Compound	Space group	System	Functional	net magnetic moment μ [μB/atom]	measured
Eu2TiNi3	P-3	-	PBE+U	2.36	-
Hf2TiTaO8	P2	-	WC	0.07	-
Cr3CN2	Immm	-	DFT-PBEsol	0.71	-
tetragonal Ti3BaO6	#123	at 6 GPa	DFT-PBEsol	0.17	-
rhombohedral Ni2PdFe	#160	-	AM05	1.09	-
monoclinic Mn2SrO5	#5	-	PBE+U	0.76	-
rhombohedral chromium tribromide	-	-1.5% uniaxial strain along [1-100], other dimensions held	rev-vdW-DF2	0.75	unstrained CrBr3 (layered rhombohedral, R-3): saturation moment per atom = 0.75 μB (magnetization)
RuIr2NbO8	Cmm2	-	LAK	0.08	-
orthorhombic PdCo3	#44	-1% uniaxial strain along [100]	DFT-r2SCAN	1.46	-
orthorhombic NiY3O6	#36	-	PBE+U	0.30	-
Co	Fm-3m	-	DFT-PBEsol	1.61	saturation moment per atom = 1.75 μB (fcc)
tetragonal V2ErYO8	#82	+3% biaxial strain in the (001) plane	DFT-PBEsol	0.25	-